HISS run on trirutile nickel antimonate, (100) slab, slab thickness = 4.7 Å finished: calculated band gap = 3.57 eV; vs experiment: NiSb2O6 (tetragonal trirutile, P42/mnm): band gap = 3.2 eV (powder, nanostructure, UV-vis absorption)
PBEsol run on tetragonal Zr2PdZn2 in P4/mbm, (101) slab, slab thickness = 10.0 Å finished: calculated band gap = 0.00 eV
r2SCAN run on YCoSi in P4/nmm, (100) surface, 7.8 Å film finished: calculated band gap = 0.00 eV
r2SCAN run on hexagonal TiAuAl in P6_3/mmc, (11-20) slab, slab thickness = 8.8 Å finished: calculated band gap = 0.00 eV
HISS run on rhombohedral dimolybdenum carbide in R-3m, (11-20) slab, slab thickness = 7.4 Å finished: calculated band gap = 0.00 eV; vs experiment: bulk Mo2C (hexagonal, L'3 type, P63/mmc): band gap = 0 eV (a metal, no gap)
HSE06 run on trigonal Fe3Co2Ni in P3m1, (11-20) slab, slab thickness = 6.1 Å (remark: not the ground state) finished: calculated band gap = 0.00 eV
HISS run on tetragonal Ti4Nb4Rh in I4/mmm finished: calculated band gap = 0.00 eV
r²SCAN+D3(BJ) run on trigonal HfSeTe in P-3m1, atomically thin sheet, N = 5 layers (remark: doubtful: the gap is so narrow that the bands may be crossed or inverted) finished: calculated band gap = 0.10 eV
HSE06 run on monoclinic InSnI3 in C2/m finished: calculated band gap = 2.10 eV
HSE12 run on CaAl2Te4, (100)-oriented film, thickness: approx. 12 Å, indexing: ordered cell, substitution: S for outermost Te finished: calculated band gap = 2.96 eV
HSE06+D3(BJ) run on monoclinic HfTiS2Se2 in P2/m finished: calculated band gap = 0.31 eV
HSE12s run on tetragonal NiFe in I4_1/amd, (101) slab, slab thickness = 12.5 Å finished: calculated band gap = 0.00 eV